DFT results

Task: estimate the DFT-r2SCAN result for Ti2Zn2Al (P4/m).
Answer: bulk modulus 111 GPa

Experimentally, Al3Ti (I4/mmm) has a bulk modulus of 97 GPa (ultrasonic pulse echo).
Task: estimate the DFT-r2SCAN result for L12 Al3Ti.
Answer: bulk modulus 116 GPa

Task: estimate the r2SCAN+rVV10 result for AlY3O6 (R-3).
Answer: bulk modulus 167 GPa

Task: estimate the DFT-r2SCAN result for Lu2SrO4 (Cmcm).
Answer: bulk modulus 139 GPa